Simulation summary

compound; space group; functional; remark; computed band gap [eV]; experiment
PtSnSb; P2/m, #10; PBEsol; -; 0.00; -
Sc3GaO6; R-3; HSE06; -; 6.29; -
strontium gallate; P21, #4; HSE06; -; 4.81; SrGa2O4 (phase not stated): optical gap 4.7 eV (optical absorption)
ScAl2CON; R-3m, #166; TASK; -; 0.75; -
GeSiSe3; C2/m, #12; G0W0 with spin-orbit coupling; -; 1.69; -
Mn2C; Pnnm, #58; r2SCAN; -; 0.00; -
Lu17MnAl6O36; P1, #1; r2SCAN; -; 1.32; -
CuPO3; R-3, #148; HSE06; -; 3.59; -
tungsten diselenide; P63/mmc, #194; an optimally tuned hybrid with spin-orbit coupling; -; 1.01; band gap 1.2 eV (2H, bulk, indirect)
Nd2Ta2O7Cl2; C2/m, #12; HSE06; 4f levels left out; 4.67; -
Ba2PrGaS5; Ima2, #46; HSE06; 4f levels left out; 2.82; -
α-ZnP2O6; C2/c; HSE06; -; 7.03; -
SrAg2SnS4; I222, #23; DD-RSH-CAM with spin-orbit coupling; -; 1.52; -
Pb2TeO5; C2/c, #15; HSE06+D3; -; 3.44; -
HoRh3B2; P6/mmm, #191; r2SCAN; 4f levels left out; 0.00; -
GeI2F2; C2/c, #15; HSE06; -; 3.57; -
MgZn3Se4; I-42m, #121; HSEsol; -; 2.62; -
Lu2MnTiO6; P21/c; HSE06; -; 3.30; -
Cs3K7Au2; Cmmm, #65; HSE06; -; 0.00; -
Ba2PI; R-3m; DD-r²SCANH with spin-orbit coupling; -; 2.47; -
melilite-type strontium magnesium disilicate; -; DD-r²SCANH with spin-orbit coupling; -; 8.44; optical gap 7.0 eV (roughly, between 10 K and room temperature, from the excitation spectra of Eu²⁺)
NbV3O8; Cm, #8; HSE06; -; 2.37; -
GdTeI; Pmmn; HSE06; -; 2.27; -
ScNbNi2Sn2; R3m, #160; HSE06; -; 0.64; -
Sc(NH3)Cl3; P-1, #2; HSE06; -; 5.41; -
orthorhombic inverse perovskite Sr3SiO; -; evGW0; -; 1.00; optical gap 0.84 eV (from a Tauc plot for a direct gap, at room temperature, by diffuse reflectance, on a pressed powder)
Cu2SnTe3; Cc, #9; HSE06; -; 0.39; -
Ti5In2O2; Imma; r2SCAN; -; 0.00; -
PdAg; P4/nmm, #129; r2SCAN; -; 0.00; -
ammonium tetrafluorogallate; I4/mcm, #140; HSE06; -; 7.80; -
Ba2ZrF8; Pnma; r2SCAN; -; 6.91; -
lithium zinc thiophosphate; I-4, #82; r2SCAN; -; 3.07; optical gap 3.38 eV (at an unstated temperature)